1. Al₃Pt₂ in P-3m1, No. 164, point defect V_Al[0] (11-fold site), supercell of 30 atoms: TPSS N(E) within ~0.4 eV of EF 0.262 states/eV per atom
2. GaBAl₁₀N₁₂ in P1, No. 1: DFT (r2SCAN) (remark: doubtful: it includes the strain energy of another functional's geometry) E_f -1.50 eV per atom
3. AlInYN₃ in Cm, No. 8: SevenNet-0 (machine-learned potential) bulk elastic modulus 131 GPa
4. niobium digermanide (NbGe₂) in P3₂12, No. 153: DFT (PBEsol) (remark: doubtful: the average over energy may be far from the value at the Fermi level itself, and can even change the other way) N(E) within ~0.4 eV of EF 0.362 states/eV per atom
5. chromic fluoride (CrF₃) in R-3c, No. 167, point defect V_F[0], supercell of 32 atoms: DFT (PBE) mean outward NN displacement Δr around the defect 0.019 angstrom, largest atomic shift in the host crystal 0.083 angstrom
6. NiCoVSi₆(100) slab in I4mm, No. 107, slab thickness = 5.4 Å: DFT (r2SCAN) (remark: doubtful: the cell's symmetry or starting geometry may have kept it from a lower structure) N(E) within ~0.2 eV of EF 0.557 states/eV per atom
7. Ir5CoAl6 in Cmmm: DFT (PBE) E_f -0.88 eV per atom
8. Zn2PI in R3m, (11-20) surface, 8.1 Å film: DFT (PBEsol) E_vac − E_CBM 3.53 eV
9. Sn4Se5S3 in Cm, sheet, 2 layers: SCAN (remark: doubtful) IP 6.42 eV
10. baddeleyite (zirconium(IV) oxide): DFT (PBE) unit cell dimension a 5.192 angstrom, unit-cell edge length b 5.245 angstrom, cell parameter along the c axis 5.380 angstrom; vs lab value: a = 5.151, b = 5.212, c = 5.317 Å (high-resolution neutron powder diffraction, on the paper's own axes)
11. InGa2PAs2 in Imm2, (100) surface, 6.1 Å film: MACE-MPA-0+D3(BJ) (machine-learned potential) surface energy per unit area 0.80 J m⁻²
12. orthorhombic platinum monogermanide(010) slab, slab thickness = 9.2 Å: DFT (PBEsol) average nearest-neighbor distance 2.464 angstrom, vertical distance between the film's topmost and bottommost nuclei 7.536 angstrom, minimum distance between any two atoms 2.417 angstrom
13. Pb₅AgLa in P4/mmm, No. 123, point defect Hf_La, sublattice concentration 1/4: MACE-MPA-0 (machine-learned potential) ΔE_sub 2.77 eV
14. GeSb₂SeTe₃ in R3m, No. 160: DFT (LDA) (remark: doubtful: it includes the strain energy of another functional's geometry) E_f -0.11 eV per atom
15. MoW₂Ge₂Si₄(100) slab in Fmm2, No. 42, slab thickness = 4.6 Å: DFT (r2SCAN) N(E) within ~0.2 eV of EF 0.507 states/eV per atom
16. B2 KCl in Pm-3m, (110) surface, 10.8 Å film: HSE06@PBE calculated Eg 5.45 eV; vs lab value: bulk KCl (Fm-3m): band gap = 8.4 eV (direct)
17. MoIrO₅ in Amm2, No. 38: SevenNet-0 (machine-learned potential) (remark: without LO-TO splitting) highest optical phonon frequency at Γ 749 cm-1
18. Mg₄I₅Br₃ in Cm, No. 8, isolated sheet, 2 ML: r2SCAN+D3(BJ) IP 6.76 eV
19. TaTiCN in R3m, No. 160, point defect V_N[0], supercell of 28 atoms: DFT (PBE) mean outward NN displacement Δr around the defect 0.053 angstrom, largest atomic shift in the host crystal 0.087 angstrom
20. NbSSe in R3m, No. 160, isolated sheet, 4 ML: optB88-vdW (remark: doubtful) work function 5.90 eV
21. GaCuSTe in Pm, No. 6, isolated sheet, 2 ML: DFT (LDA) (remark: doubtful) work function 4.98 eV
22. SnSb₂Te₄ in R-3m, No. 166, point defect As_Te (6-fold site), sublattice concentration 1/16: DFT (LDA) calculated highest occupied to lowest unoccupied eigenvalue gap 0.000 eV
23. TiHfPbMgO₆ in R3m, No. 160: MACE-MPA-0 (machine-learned potential) E_f -2.74 eV per atom
24. thortveitite-type dimanganese diphosphate: DFT (PBE) ρ_calc 3.615 g/cm^3, average nearest-neighbor distance 1.654 angstrom, unit cell dimension a 6.727 angstrom, unit-cell edge length b 8.656 angstrom, cell parameter along the c axis 4.603 angstrom, angle between the a and c axes of the conventional cell 103.3 deg; vs lab value: density = 3.707 g/cm³, a = 6.62, b = 8.578, c = 4.538 Å (powder, 296 K, X-ray diffraction, on the paper's own axes)